r2SCAN meta-GGA gives β-Cu₂As₂O₇ (-0.8% uniaxial strain along [001]) a longest Cu bond length in the first coordination shell of 1.982 Å and a ⟨ε_⊥⟩ of 0.260 %.

DFT-LDA predicts that Mg₅S₄Te (I4̄, tetragonal) has an average electron effective mass of 0.22 m_e.

rev-vdW-DF2 predicts that SiSSe (P21/c) (-2% uniaxial strain along [001]) (remark: doubtful) has an average electron effective mass of 0.69 m_e.

DFT-LDA gives MgCu₂ZnO₄ (C2, monoclinic) (remark: doubtful) a net magnetization of 0.0 μ_B/atom.

MS-PBEl gives AmCl₃ (P6₃/m, hexagonal) a net magnetization of 1.5 μ_B/atom.

r2SCAN meta-GGA predicts that CuAu-type LiBi has an average volume per atom of 24 Å³/atom.

DFT (PBEsol) gives V3Se (I-42m) (+4.5% uniaxial strain along [001]) an electronic DOS in a window of about ±0.4 eV centered on the Fermi energy of 0.953 states/eV per atom, an E_strained − E_unstrained of 16.52 meV atom⁻¹ and a uniaxial normal stress (compression negative) of 8.403 GPa.

HSE06 hybrid DFT gives Lu₅BiTe₄ (Immm, orthorhombic) (on the lattice of Lu5BiSe4) a calculated electronic band gap of 0.0 eV.

DFT (PBEsol) predicts that LaIrSi (P213) (at 0.5 GPa) has an electronic DOS in a window of about ±0.4 eV centered on the Fermi energy of 0.403 states/eV per atom.

DFT (PBEsol) predicts that CoAuInSb (P2/m, monoclinic) (Pm order with 67% unlike pairs) has a calculated electronic band gap of 0.0 eV.

PBEsol+DMFT gives Li₁₄MnCuO₉ (P3, trigonal) (+1% biaxial strain in the (0001) plane) a largest screened d-shell local moment in the paramagnetic phase of 4.695 Bohr magnetons and a maximum instantaneous local moment of a d shell of 4.724 Bohr magnetons.

HSE06 hybrid DFT predicts that Hf5WCo4 (P4/mmm) has a calculated electronic band gap of 0.0 eV.

HSE06 hybrid DFT predicts that Y3ZnGa2 (I4/mmm) has a calculated electronic band gap of 0.0 eV.

rev-vdW-DF2 predicts that HfZrSnS₃Se₃ (Cm, monoclinic) (on the lattice of HfZrTiS3Se3) (remark: doubtful) has an extinction coefficient κ (λ = 589 nm) of 1.773.

r2SCAN meta-GGA predicts that YSc₄BN₆ (P2/m, monoclinic) has an average of the 6 shortest interatomic distances from the B site of 2.211 Å.

DFT (PBEsol) gives CdZn₄Se₅ (I4̄m2, tetragonal) (on the lattice of PbZn4Se5) a reciprocal of the direction-averaged inverse hole effective mass of 0.168 m_e.

DFT (PBEsol) gives ScMnSn (Pnma) an average volume per atom of 19 Å³/atom.

r2SCAN meta-GGA predicts that Nb2C (Pnnm) has a ΔE_f of -0.6 eV atom⁻¹. Experimentally, Nb2C (cph metal sublattice) has a formation enthalpy of -195 kJ/mol (298 K).

r2SCAN meta-GGA predicts that Al₅As₄Sb (I4̄, tetragonal) (+0.75% uniaxial strain along [001]) has an average electron effective mass of 0.32 m_e.

SevenNet-l3i5 (machine-learned potential) gives MnRh₂Se₄ (C2/m, monoclinic) a ΔE_f of -0.4 eV atom⁻¹.

r2SCAN meta-GGA gives CaSbO₃ (R3̄, rhombohedral) (+4.5% shear strain between [11-20] and [0001]) a calculated electronic band gap of 1.8 eV.

SOGGA gives Ta₂SnTe₄ (Imm2, orthorhombic) a ΔE_f of -0.3 eV atom⁻¹.

PET-OMat-S (machine-learned potential) gives Ti₂Ir₃Ni₂Al₃ (P4mm, tetragonal) an average volume per atom of 14 Å³/atom.

rVV10 gives Sb₄SeS₂ (R3̄m, rhombohedral) an average volume per atom of 28 Å³/atom.

PBE0@PBE gives SrCaHf₂O₆ (P4/mmm, tetragonal) (on the lattice of SrPbHf2O6) a calculated electronic band gap of 6.2 eV.

vdW-DF-cx gives Rb₃AlF₆ (I4/mmm, tetragonal) (on the lattice of Cs3AlF6) (remark: doubtful) a reciprocal of the direction-averaged inverse hole effective mass of 7.001 m_e.

HSE06 hybrid DFT gives RaSb₂O₆ (P3̄1m, trigonal) (-1.5% biaxial strain in the (0001) plane) an out-of-plane strain normal to (0001) of 1.304 %.

PET-OMAD-S (machine-learned potential) predicts that Zn₃STe₂ (P3m1, trigonal) has a ΔE_f of -0.5 eV atom⁻¹.

DFT (PBEsol) gives Mg3Pd4Ga2 (P-3m1) an electronic DOS in a window of about ±0.2 eV centered on the Fermi energy of 0.368 states/eV per atom.

PET-OMat-S (machine-learned potential) predicts that WC-type VC has an average volume per atom of 9 Å³/atom. Measurements on VC (Fm-3m) find a volume of 9.14 Å³/atom (diffraction).

r2SCAN meta-GGA gives In₂SnGeO₇ (Cm, monoclinic) a reciprocal of the direction-averaged inverse hole effective mass of 2.015 m_e.

DFT (PBEsol) predicts that Sr₂GeS₄ (P2₁/m, monoclinic) has a calculated minimum direct band gap of 2.245 eV.